First-principles data

PBEsol predicts that hexagonal ordered FeGe0.5Si0.5 (#187) ((0001)-plane biaxial strain: +1%) has a V/N of 13.3 A^3/atom. MACE-MPA-0 (machine-learned potential) predicts that rhombohedral ordered Sn0.5Ge0.5Te (#160) has a V/N of 30.9 A^3/atom. PBEsol predicts that orthorhombic CoWP (#62) (under uniaxial strain of -1% in the [010] direction) has a V/N of 11.8 A^3/atom. EAM (force field) gives NiCu3 (Cmmm) a V/N of 11.9 A^3/atom. PBEsol predicts that tetragonal ordered Hf0.4Zr0.6S2 (#139) has a V/N of 19.6 A^3/atom. PET-MAD-S 1.6+D3(BJ) (machine-learned potential) predicts that orthorhombic ordered MoS1.5Se0.5 (#31) has a V/N of 18.5 A^3/atom. Tersoff (force field) gives trigonal ordered Si0.0625Ge0.9375 (#156) ((0001)-plane biaxial strain: +2%) a V/N of 23.2 A^3/atom. In the lab, MoMnO4 (C2/m) at ambient pressure shows a volume of 14.23 Å³/atom (diffraction). PBEsol predicts that MoMnO4 (Cmmm) (at 5 GPa) has a V/N of 9.8 A^3/atom.